Calculated properties

TiAlO3 (R-3, no. 148), +1% biaxial strain in (0001), no Poisson relaxation | DFT (r2SCAN) | near-Fermi-level density of states (DOS, window half-width ≈ 0.2 eV): 0.400 states/eV per atom | spin polarization ratio near the Fermi energy: 100 % | maximum atom-resolved spin moment: 0.738 μB | ΔE vs. the undeformed cell: 3.346 meV per atom | direction-averaged in-plane stress σ_ip (positive for tension): 5.444 GPa
ScAlTa2O8 (P2/m) | DFT (r2SCAN) | ΔH_f: -3.28 eV per atom
CaZn3Se4 (P-43m) | DD-r2SCANH | calculated bandgap energy: 2.75 eV
Ta5Pd (Cmmm, no. 65) | DFT (LDA) | near-Fermi-level density of states (DOS, window half-width ≈ 0.4 eV): 0.920 states/eV per atom
Fe3GaPb2 (P6/mmm, no. 191) | MACE-MPA-0 (machine-learned potential) | elastic constant C44: 33.96 GPa | highest phonon frequency at q = 0 for the cell used in the calculation: 210.8 cm⁻¹ | polycrystalline Poisson's ratio ν (Hill average): 0.305 | polycrystalline P-wave velocity: 3.839 km/s | polycrystalline shear wave velocity: 2.033 km/s | elastic-constant Debye temperature T_D: 254.1 K
In3GaSbPAs2 (Cm) | DFT-PBEsol | bulk modulus: 56 GPa
Sc3InN4 (I4/mmm, no. 139), at a pressure of 4.5 GPa | DD-RSH-CAM | calculated bandgap energy: 1.66 eV
RbBaHgBi (F-43m, no. 216) | PET-MAD-S 1.6 (machine-learned potential) | polycrystalline P-wave velocity: 2.437 km/s | polycrystalline shear wave velocity: 1.408 km/s | elastic-constant Debye temperature T_D: 136.6 K
HfMo4Se10 (P-3m1, no. 164) | r2SCAN+rVV10 | D_calc: 7.043 g cm⁻³ | nearest-neighbor distance averaged over all atoms: 2.568 Å | lattice parameter a: 3.428 Å | unit-cell parameter c: 31.32 Å | mean Mo-site bond distance (CN = 6): 2.558 Å
Pd8Zn (I4/mmm, no. 139) | DFT (r2SCAN) | near-Fermi-level density of states (DOS, window half-width ≈ 0.2 eV): 1.184 states/eV per atom
Hf3Rh6Zn2Ga (Immm, no. 71) | OFR2 | near-Fermi-level density of states (DOS, window half-width ≈ 0.4 eV): 0.460 states/eV per atom
Hf3Nb5Ru4 (I4/mmm, no. 139), uniaxial [001] strain of +2% | r2SCAN+D3(BJ)-ATM+SOC | near-Fermi-level density of states (DOS, window half-width ≈ 0.4 eV): 0.688 states/eV per atom | uniaxial normal stress (compression negative): 2.318 GPa
Al4GaP3Se3 (Pmm2, no. 25) | DFT-PBEsol (remark: doubtful) | static k value: 10.3
Zr6AlGa2N3 (C2/m, no. 12) | hybrid DFT (HSE06) | polycrystalline P-wave velocity: 6.447 km/s | polycrystalline shear wave velocity: 3.697 km/s | elastic-constant Debye temperature T_D: 484.7 K
Sr3SbBr3 (Pm-3m) | DFT-PBEsol | bulk modulus: 29 GPa
Ba2IrH5 (I4mm, no. 107) | DFT (LDA) | lowest zone-centre optic mode frequency (negative when imaginary): 89.02 cm⁻¹
TiNbMoGe (P4mm, no. 99) | r2SCAN+rVV10 | near-Fermi-level density of states (DOS, window half-width ≈ 0.2 eV): 0.684 states/eV per atom | average Fermi velocity: 3.540 10⁵ m/s
karrooite (MgTi2O5) (Cmcm) | hybrid DFT (HSE06) | calculated minimum direct energy gap: 4.535 eV [observed: band gap = 3.4 eV (pseudobrookite)]
YScIn2N4 (I4/mmm, no. 139), at a pressure of 16 GPa | DFT (r2SCAN) (remark: without LO-TO splitting) | top zone-centre optical mode: 557 cm⁻¹
Cs2Pb2STe2 (C2/m, no. 12) | DFT (r2SCAN) | m_e*: 0.65 m0
δ-TaNO, -0.75% isotropic strain within the (001) plane | DFT (LDA) | calculated minimum direct energy gap: 1.864 eV [observed: unstrained TaNO (C2/m): smallest direct gap = 2.59 eV (powder, optical)]
GaAlBAs3 (P3m1, no. 156), at a pressure of 10 GPa | DFT-PBEsol | calculated minimum direct energy gap: 0.521 eV
MgHfPtZn (F-43m, no. 216) | TM | cell volume per atom: 16.6 Å³/atom
Hf2RuRh (P4/mmm, no. 123) | DFT-PBEsol | (ρλ)_avg over directions: 9.946 10⁻¹⁶ Ω m² | ρλ perpendicular to the c-axis: 10.37 10⁻¹⁶ Ω m² | bulk resistivity × MFP, c direction: 9.199 10⁻¹⁶ Ω m² | polycrystalline Poisson's ratio ν (Hill average): 0.359 | polycrystalline P-wave velocity: 4.535 km/s | polycrystalline shear wave velocity: 2.128 km/s